Experiment gives Nb3Sb (Pm-3n) at ambient pressure a resistivity of 72 μΩ cm (single crystal, 300 K, four-probe ac). PBEsol predicts that Cr3Si-type Nb3Sb (at 9 gigapascals) (remark: doubtful) has a bulk resistivity at room temperature of 50 μΩ cm.
PBEsol gives B2 CoGa (Pm-3m, no. 221) a bulk resistivity at room temperature of 7 μΩ cm.
PBEsol predicts that TaWMoAs3 (tantalum tungsten molybdenum arsenide) (P3m1, no. 156) (at the lattice parameters of TaWMoP3) has a bulk resistivity at room temperature of 16 μΩ cm.
PBEsol predicts that Cu2RhAg (P3m1) (on the lattice of Ru2RhAg) has a bulk resistivity at room temperature of 13 μΩ cm.